Experiment gives LaTaO4 (Cmc21) a volume of 13.72 Å³/atom (diffraction). With HSE06 hybrid DFT, we obtain for LaTaO4 in I4_1/a, #88 a volume per atom of 14.1 Å³ per atom.
Calculations on Sr3PdAs4 in Immm, #71 ((001) in-plane biaxial strain of -1.2%) with MACE-MPA-0 (machine-learned potential) yield a volume per atom of 27.0 Å³ per atom.
With TPSSh, we obtain for BeCdHg2Te4 in I-4, #82 a volume per atom of 31.9 Å³ per atom.
Calculations on Mg6CuAg in I4/mmm, #139 with PET-OMat-S (machine-learned potential) yield a softest optical mode frequency at q = 0 (negative if unstable) of 60.51 1/cm.
With HISS, we obtain for Li2ReCl6 in R-3, #148 a net spin moment of 0.33 Bohr magnetons per atom.
Calculations on TaPd6Sn in P4/mmm with MACE-MPA-0 (machine-learned potential) yield a formation energy of -0.49 eV per atom.
Calculations on Ga3Sb2 in P-3m1 with GGA-PBEsol yield a volume per atom of 24.4 Å³ per atom.
With optB86b-vdW, we obtain for Sr6AuN in C2/m, #12 a calculated band gap of 0.00 eV.